DFT results

According to HSE06, ordered SnS0.8Se0.2 (No. 139) (remark: doubtful: the step to a band edge, which was taken from another method's bands, may not hold here) has a computed bandgap energy of 0.00 eV. When SnS0.8Se0.2 (alloy, orthorhombic, Pnma) is measured, the smallest direct gap is 1.2 eV (film, UV-Vis transmission).
According to WC, ZrSi2N4 (No. 6) has a computed Eg^dir of 2.154 eV.